DFT results

formula & symmetry & case & functional & result & experimental value \\
\hline
MoCo5 & Cmmm & under biaxial strain of +3% in the (100) plane, other dimensions fixed & MACE-MPA-0 (machine-learned potential) & energy relative to the unstrained cell 26.00 meV/atom; mean in-plane stress, positive in tension 11.16 GPa & - \\
Ga3Se2S & P3m1 & +1.5% biaxial strain in the (0001) plane & PET-OMAD-S+D3(BJ) (machine-learned potential) & energy relative to the unstrained cell 3.712 meV/atom; mean in-plane stress, positive in tension 1.764 GPa & - \\
silver antimony telluride & Amm2 & - & LDA & volume 27 Å³ per atom & AgSbTe2 (P4/mmm): volume = 27.91 Å³/atom (293 K, diffraction) \\
CoPS & Pca21 & - & mBJ & mean electron effective mass 2.49 electron masses & - \\